Calculated properties

When CrThO4(IO3)2 (space group #19) is calculated with r2SCAN, the electron occupation of the 3d subshell per chromium atom is 3.9, the chromium 3d band centre (filled states only, valence band top at zero) is -3.58 eV, the electron occupation of the 6d subshell per thorium atom is 1.3, the thorium 6d band centre (filled states only, valence band top at zero) is -3.60 eV, the electron occupation of the 5f subshell per thorium atom is 0.6 and the thorium 5f band centre (filled states only, valence band top at zero) is -2.25 eV. When Y2Ni4InGe3 (space group P-4m2) is calculated with r2SCAN (remark: metallic, and in good metals electrons carry most of the heat), the B/G is 2.64, the speed of sound (longitudinal) is 5.05 km s⁻¹, the sound velocity vT (shear mode) is 2.53 km s⁻¹, the average sound velocity is 2.84 km s⁻¹, the Debye temperature θD is 332 K and the κph,min is 0.87 W/mK. When the 237Np Mössbauer spectrum of LiCaNp2O8 (space group Cm) is calculated with r2SCAN, the mean isomer shift δ with respect to NpAl2 is -64 mm/s. We ran r2SCAN+rVV10 on Ba3CaU2S9 (space group #164) and found that its U spin moment magnitude (with SOC) is 1.04 μB. We ran r2SCAN on Ag2Mo2O5(SeO3)2 (space group #15) and found that its cell volume per atom is 13.7 Å³/atom. We ran r2SCAN on Cu4ZnSn (space group #216) and found that its theoretical bandgap energy is 0.00 eV. When PdAuV2S4 (space group #164) is calculated with r2SCAN, the V spin moment magnitude (with SOC) is 0.45 μB and the total ms (with SOC) is 0.00 μB per formula unit. We ran r2SCAN on TiVSb (space group #139) (remark: With all its spins parallel, the crystal lies 14 meV per spin above this order in r2SCAN, which is far less than in the model. So its spins don't follow the model, and none of these values can be relied on) and found that its avg. spin mag. moment per V integration sphere is 1.00 μB. We ran r2SCAN+U on Mg30NiCrO32 (space group #123) and found that its electron occupation of the 3d subshell per nickel atom is 8.2, its nickel 3d band centre (filled states only, valence band top at zero) is -5.98 eV, its electron occupation of the 3d subshell per chromium atom is 4.5, its chromium 3d band centre (filled states only, valence band top at zero) is -2.77 eV, its electron occupation of the 2p subshell per oxygen atom is 5.5 and its oxygen 2p band centre (filled states only, valence band top at zero) is -5.73 eV. We ran HSE06 on lithium cobalt phosphate (space group #62) and found that its maximum absolute site-projected moment within Co spheres is 2.63 μB. As measured, it has an ordered moment of 3.54 μB (for Co, at a low temperature, by neutron diffraction, on a single crystal). We ran r2SCAN on CrRh2Zn (space group #225) and found that its elastic tensor component C11 is 268 GPa, its elastic tensor component C12 is 166 GPa and its elastic tensor component C44 is 129 GPa. We ran r2SCAN on YMnC2 (space group #38) and found that its Vzz at the C nucleus is 2.11 ×10²¹ V/m² and its (Vxx − Vyy)/Vzz at the C site is 0.64. We ran r2SCAN+rVV10 on Cu2ZrTe3 (space group P21/m) and found that its mean Bader atomic volume of copper is 14.4 Å^3, its mean Bader atomic volume of zirconium is 14.8 Å^3 and its mean Bader atomic volume of tellurium is 37.3 Å^3. When ZrRhAu2 (space group I-4m2) is calculated with r2SCAN, the unscreened Drude ħω_p is 4.37 eV, the smallest eigenvalue of the unscreened plasma frequency tensor is 4.10 eV, the lowest bulk plasmon energy is 11.34 eV, the interband absorption onset energy is 0.73 eV, the solar absorptivity of the opaque material is 47 % and the light transmittance τv of a 10 nm layer is 14 %. When C13H9I4N (space group #2) is calculated with r2SCAN+rVV10, the electron occupation of the 5p subshell per iodine atom is 5.1 and the iodine 5p band centre (filled states only, valence band top at zero) is -1.43 eV. We ran r2SCAN+rVV10 on RbThS2F (space group #11) and found that its average Rb Bader charge is 0.86 e, its average Th Bader charge is 2.49 e, its average S Bader charge is -1.28 e and its average F Bader charge is -0.79 e. When Hf15Zr (space group P-6m2) is calculated with r2SCAN, the density of electronic states at εF is 0.62 per eV per atom. We ran r2SCAN on CsSn (space group #142) and found that its me* (DOS) is 0.43 m0, its effective density of states in the conduction band at 300 K is 7e+18 cm^-3, its energy separation to the next conduction band is 0.00 eV, its mh* is 1.0 m0, its density-of-states mass md* for holes is 0.90 m0 and its VB effective density of states at 300 K is 2.1e+19 cm^-3. When ZrPt2Cu (space group P4/mmm) is calculated with r2SCAN, the imaginary part of the interband dielectric function at 3 eV is 15 and the imaginary part of the interband dielectric function at 5 eV is 11. When Ag2Pd(SO4)2 (space group #2) is calculated with r2SCAN, the Vzz at the Ag nucleus is 4.01 ×10²¹ V/m², the (Vxx − Vyy)/Vzz at the Ag site is 0.71, the Vzz at the S nucleus is -2.80 ×10²¹ V/m², the (Vxx − Vyy)/Vzz at the S site is 0.72, the S quadrupolar coupling constant CQ (absolute value) is 4.70 MHz and the S NQR frequency ν_NQR (highest line) is 2.55 MHz. When La5SnSb4 (space group #87) is calculated with r2SCAN+rVV10, the elastic tensor component C16 is 20.3 GPa. We ran r2SCAN on CuPt-ordered Ga2AsP (space group R3m) and found that its CBM effective mass is 0.17 m0. We ran r2SCAN+rVV10 on Ag2MnSiSe4 (space group Pmn21) and found that its E(VB) − E(VB−1) in the spin channel of the valence-band maximum is 0.00 eV. When AuSn4As3 (space group #160) is calculated with r2SCAN+rVV10, the small-sphere absorption in water over the 400–700 nm range is 12 μm²/μm³ and the small-sphere absorption in water over the 700–1350 nm range is 6.1 μm²/μm³.